LiZnNbO4 [P4122], +0.5% biaxial strain in the (100) plane by DFT (PBE) => theoretical energy band gap 2.94 eV
trigonal ordered MoSe₁.₅Te₀.₅ [P3m1], -0.8% biaxial strain in the (0001) plane by GW (G₀W₀@PBE) => theoretical energy band gap 0.97 eV; vs measured: MoSe1.5Te0.5 (alloy, P63/mmc): optical gap = 1.42 eV (1 layer, photoluminescence peak)
Y2Mn2Se7 [Fd-3m] by DFT (PBEsol) (remark: not the ground state) => theoretical energy band gap 0.00 eV
wurtzite ZnS [P6₃mc] by DFT (PBE) => theoretical energy band gap 2.29 eV; vs measured: band gap = 3.91 eV (2H, 2 K, gap at Gamma)